Simulation summary

Si3C (space group C2/m) was studied in GFN1-xTB (tight binding), where its volume equals 16.3 Å³ per atom.
tellurium (space group Fmmm) was studied in rev-vdW-DF2, where its volume equals 31.2 Å³ per atom. When Te (P3121) is measured, the volume is 33.99 Å³/atom (diffraction).
Within LDA, CaAgCuSi2 (calcium silver copper silicide) (space group I-4m2) (under 3 GPa pressure) is found to have a volume of 16.3 Å³ per atom.
Within SevenNet-l3i5 (machine-learned potential), Mg2LaAs2 (space group P-3m1) is found to have a volume of 24.7 Å³ per atom.
Within rev-vdW-DF2, SrPt2ZnAl (space group I-4m2) is found to have a volume of 19.8 Å³ per atom.
Mg2BeTe3 (magnesium beryllium telluride) (space group Cc) was studied in r2SCAN-L, where its volume equals 29.3 Å³ per atom.
Tl2Ga2AlN5 (space group R3m) was studied in PET-OMAD-S (machine-learned potential), where its volume equals 13.4 Å³ per atom.
Within PBEsol, ZrNbAl4 (space group F-43m) (+1% biaxial strain in the (001) plane) is found to have a volume of 16.7 Å³ per atom.
TiCo2P2 (titanium cobalt phosphide) (space group P-3m1) was studied in AM05, where its volume equals 12.6 Å³ per atom.
AgCuIn2S4 (silver copper indium sulfide) (space group I-42m) was studied in HISS, where its volume equals 22.7 Å³ per atom.
Within PBEsol, Ca2SiF8 (space group C2/m) is found to have a volume of 12.3 Å³ per atom.
Within PBEsol, MgIr3 intermetallic (space group Imm2) (under 12 GPa pressure) is found to have a volume of 13.7 Å³ per atom.
post-perovskite magnesium metagermanate (space group Cmcm) ((010) biaxial strain, ε = -2%) was studied in PET-MAD-S 1.6+D3(BJ) (machine-learned potential), where its volume equals 8.7 Å³ per atom. Measurements on unstrained MgGeO3 (C2/c) find a volume of 10.88 Å³/atom (293 K, diffraction).
Y2C3N6 (space group C2/m) ((001) biaxial strain, ε = -4.5%) was studied in HSE06, where its volume equals 11.8 Å³ per atom.
ScI3 (space group R-3) (+3% biaxial strain in the (0001) plane) was studied in r2SCAN+D3(BJ), where its volume equals 40.2 Å³ per atom.
Within PBEsol+D3, ordered K0.5Rb0.5TlO (space group Cm) ((010) biaxial strain, ε = -2.4%) is found to have a volume of 22.9 Å³ per atom.
Within r2SCAN+rVV10, MgGeAs2O8 (space group C2/m) is found to have a volume of 11.1 Å³ per atom.
NiPtPd8Bi2 intermetallic (space group C2/m) was studied in HSE06, where its volume equals 16.0 Å³ per atom.
BaCuSn intermetallic (space group P-6m2) was studied in SevenNet-0 (machine-learned potential), where its volume equals 30.9 Å³ per atom.
Within LAK, CsAgTe (cesium silver telluride) (space group P63/mmc) is found to have a volume of 39.9 Å³ per atom.
Zn6S2TeSe3 (space group P1) was studied in PBEsol, where its volume equals 22.1 Å³ per atom.
Within r2SCAN, ordered In0.5Al0.5BAs2 (space group Pmm2) is found to have a volume of 19.2 Å³ per atom.
Ti2Mo2N3 (space group I4/mmm) was studied in r2SCAN, where its volume equals 10.7 Å³ per atom.
ordered YCoSi0.5Ge0.5 (space group Imma) was studied in HSE12s, where its volume equals 17.8 Å³ per atom.